We ran HSE06 hybrid DFT on S2Sr3Te in Immm, orthorhombic and found that its computed bandgap energy is 2.64 eV.

When BaLiN in P42/mmc, tetragonal is calculated with HSE06 hybrid DFT, the computed Eg^dir is 0.52 eV.

When a Co2Cr3O12(01-12) slab in R-3, rhombohedral (on: cation) is calculated with r2SCAN meta-GGA, the adsorption energy of CO at a cation site is -1.31 eV, the adsorption energy of H2O at a cation site is -1.57 eV and the adsorption energy difference (CO minus H2O) at a metal or metalloid cation site is 0.26 eV.

We ran r2SCAN+rVV10 on B-ditantalum pentoxide and found that its ρ is 8.87 g/cm³, its formation energy ΔEcp relative to the most competing phases is -132 meV atom⁻¹ and its cohesive energy is 7.55 eV/atom. As measured, Ta2O5 (rhombic) has a cohesive energy of 7.1745 eV per atom (0 K). As measured, Ta2O5 (α, orthorhombic (low)) has a density of 8.3 g/cm³.

When CaSc2Se4 in P2/m, monoclinic is calculated with r2SCAN+rVV10, the atomic volume is 25.1 A^3/atom.

We ran RPBE on a Cd4In4IrLi3Pd4(110) slab in P-43m, cubic (remark: relaxed again to a volume 8% larger than its try's) and found that its carbon adsorption energy calculated with the RPBE functional is 3.06 eV.

When the (0001) surface of Ti13Sn8N7 in R3m is calculated with r2SCAN meta-GGA, the surface energy γ is 0.36 J/m^2.

When Bi2CrO8V in I-4, tetragonal is calculated with r2SCAN+U, the largest atomic magnetic moment is 0.82 μB, the saturation magnetization is 0.08 T, the abs(P(EF)) is 100 % and the ferromagnetic stabilization energy relative to the lowest competing magnetic order is 7 meV per magnetic atom.

When a NiPt2Rh2(001) slab in I4/mmm, tetragonal is calculated with r2SCAN meta-GGA, the surface energy γ is 2.39 J/m^2.

We ran HSE06 hybrid DFT on wurtzite-derived magnesium germanium nitride and found that its computed Eg^dir is 4.18 eV. As measured, MgGeN2 (Pna21) has a band gap of 4.28 eV (film, optical transmittance).

When IrKO6PtSr in P21/m, monoclinic is calculated with HSE06 hybrid DFT, the computed Eg^dir is 1.53 eV.

We ran r2SCAN, against HSE06's band edges on a beryllium-on-aluminum substitution (Be_Al) in lithium aluminum ditelluride in I-42d, tetragonal and found that its acceptor transition level relative to the valence band maximum is 0.69 eV and its trap depth of the deepest defect level, relative to the nearest band edge is 0.69 eV.

We ran r2SCAN meta-GGA on Co2Hf2Na5O24TlV6 in C2, monoclinic and found that its rigidity modulus is 33 GPa and its E is 87 GPa.

We ran r2SCAN meta-GGA on a neutral Y vacancy in LuY4Co4Al3 in Pmc21 (Y-rich) and found that its formation enthalpy is 0.79 eV.

When OSiSr3 in P63/m, hexagonal (no spin) is calculated with HSE06 hybrid DFT, the computed bandgap energy is 1.55 eV. Experiment gives OSiSr3 (Pnma) a band gap of 0.84 eV (powder, diffuse reflectance).

We ran r2SCAN meta-GGA on Al2B9Fe9 in Cmcm, orthorhombic and found that its ρ is 6.30 g/cm³, its formation energy ΔEcp relative to the most competing phases is 30 meV atom⁻¹, its cohesive energy is 5.51 eV/atom and its DOS at the Fermi level is 0.38 per eV per atom.

We ran r2SCAN+U+rVV10 on a neutral vacancy on the oxygen sublattice (V_O) in CoHfO6Sc2 in Ibca, orthorhombic and found that its net moment change per monovacancy (ΔM_vac) is 0.00 μB.

We ran HSE06 hybrid DFT on IO6Rb3Sr in R3, rhombohedral and found that its computed bandgap energy is 3.75 eV.

We ran r2SCAN meta-GGA on AlCuPt4 in C2/m, monoclinic and found that its bulk elastic modulus is 232 GPa.

When AsCs3Se3 in P213, cubic is calculated with HSE06+D3, the E_form is -1.06 eV/atom.

When a neutral O vacancy in HgCd3Ta4O14 in Pmna is calculated with HSE06 hybrid DFT, the net moment change per monovacancy (ΔM_vac) is 0.00 μB.

We ran HSE06 hybrid DFT on FeGa3La8O24V4 in P-1, triclinic and found that its computed bandgap energy is 2.12 eV.

When Be2Ni5Ta in P4/mmm, tetragonal is calculated with r2SCAN meta-GGA, the ρ is 9.85 g/cm³, the formation energy ΔEcp relative to the most competing phases is 47 meV atom⁻¹, the cohesive energy is 5.21 eV/atom and the DOS at the Fermi level is 0.60 per eV per atom.

When AsBrSe in P21/c, monoclinic is calculated with r2SCAN+rVV10, the computed bandgap energy is 1.73 eV.